r2SCAN+rVV10 run on AgPS₃ (C2/m) finished: volume = 21.0 Å³ per atom; vs observed: volume = 21.13 Å³/atom (diffraction)
r2SCAN run on AsB₇K₄Nb₄O₂₄(100) surface (P1) finished: surface energy = 0.35 J/m²